Within r2SCAN, YAm3N4 (Cmmm) is found to have an Y magnetic moment of 0.06 μB.

the La-Co-Ir compound La6Co2Ir (P-31m) was studied in r2SCAN+rVV10, where its Co magnetic moment equals 0.04 μB.

the sodium lithium cerium iodide NaLi2CeI6 (R3) was studied in r2SCAN+U, where its Ce magnetic moment equals 1.03 μB.

the nickel rhodium phosphide NiRhP6 (C2/m) was studied in r2SCAN, where its Ni magnetic moment equals 0.13 μB.

Within r2SCAN+rVV10, C16H20CoMo6N6O22 (P-1) is found to have a Co magnetic moment of 2.57 μB.

Within r2SCAN+U, the barium copper iron fluoride Ba7CuFe6F34 (C2/m) is found to have a Cu magnetic moment of -0.74 μB.

Within r2SCAN+U+rVV10, the potassium thallium chromium chloride K2TlCrCl8 (P2/m) is found to have a Cr magnetic moment of 2.71 μB.

Within r2SCAN, the Gd-Y-Ni compound GdY3Ni4 (Pm) is found to have a Gd magnetic moment of 7.11 μB.

the Sr-Rh-Pd compound Sr8Rh2Pd (P-1) was studied in r2SCAN, where its Rh magnetic moment equals 0.13 μB.

Within r2SCAN, the Rh-Ta-Sn compound Rh2TaSn (I4/mmm) is found to have a Rh magnetic moment of 0.16 μB and a Ta magnetic moment of 0.10 μB.

Within r2SCAN, the cadmium manganese chromium selenide CdMnCr4Se8 (F-43m) is found to have a Mn magnetic moment of 4.26 μB and a Cr magnetic moment of 2.99 μB.

Within r2SCAN+U, CuFeTeO6 (P4_2nm) is found to have a Cu magnetic moment of -1.01 μB and a Fe magnetic moment of 3.94 μB.

Within r2SCAN, the europium nickel silicide Eu2Ni2Si (Immm) is found to have a Eu magnetic moment of 6.78 μB, a Ni magnetic moment of -0.14 μB and a Si magnetic moment of -0.04 μB.

the La-Co-Sn compound La3Co2Sn7 (Cmmm) was studied in r2SCAN, where its Co magnetic moment equals 0.71 μB.

Within r2SCAN+U, the potassium copper iron fluoride K2Cu3FeF12 (P-1) is found to have a Fe magnetic moment of 3.98 μB.

Within r2SCAN, Fe2Pt2Cu3 (C2/m) is found to have a Fe magnetic moment of 3.18 μB and a Pt magnetic moment of 0.30 μB.

Within r2SCAN, the V-Fe-Ni compound VFe3Ni4 (I4/mmm) is found to have a V magnetic moment of -1.28 μB and a Ni magnetic moment of 0.58 μB.

Within r2SCAN, the Sc-Ni-Au compound Sc8NiAu2 (C2/m) is found to have a Ni magnetic moment of 0.53 μB.

Within r2SCAN, the yttrium cobalt rhodium boride YCoRh2B (P4/mmm) is found to have an Y magnetic moment of -0.07 μB, a Co magnetic moment of 1.18 μB, a Rh magnetic moment of 0.06 μB and a B magnetic moment of -0.05 μB.

Within r2SCAN+U, the sodium vanadium chloride Na2VCl6 (P2_1/c) is found to have a V magnetic moment of 0.98 μB.

CrSn2V3(PO4)6 (P1) was studied in r2SCAN+U, where its Cr magnetic moment equals 2.39 μB.

Within r2SCAN, Na2EuP4O12 (P4/nbm) is found to have a Eu magnetic moment of 6.80 μB.

Within r2SCAN, the cerium gold germanide CeAuGe (P6_3/mmc) is found to have a Ce magnetic moment of 1.01 μB. Experimentally, CeAuGe (P63mc) has an ordered moment of 1.1 μB (for Ce, neutron powder diffraction).

the calcium nickel manganese oxide Ca2NiMnO6 (P312) was studied in r2SCAN+U, where its Ni magnetic moment equals 0.03 μB and its Mn magnetic moment equals 2.57 μB.

the cesium americium oxide Cs5AmO6 (C2/m) was studied in r2SCAN, where its Am magnetic moment equals 2.48 μB.

Within r2SCAN, the plutonium rhodium iridium germanide PuRhIrGe2 (I-4m2) is found to have a Pu magnetic moment of 5.10 μB.

Fe14CoGa (Cmmm) was studied in r2SCAN, where its Co magnetic moment equals 1.96 μB and its Ga magnetic moment equals -0.12 μB.

Within r2SCAN, CrNi6In (P4/mmm) is found to have a Cr magnetic moment of 2.33 μB.

Mn2CrGeSe6 (R3) was studied in r2SCAN, where its Cr magnetic moment equals 2.91 μB and its Ge magnetic moment equals -0.04 μB.

Within r2SCAN, L21 Ni2FeGa is found to have a Ni magnetic moment of 0.39 μB and a Fe magnetic moment of 3.09 μB.

the Sr-La-Ir compound SrLaIr4 (F-43m) was studied in r2SCAN, where its Ir magnetic moment equals 0.07 μB.

VO(SO4)·H2O (P2_12_12_1) was studied in r2SCAN+U, where its V magnetic moment equals 0.77 μB.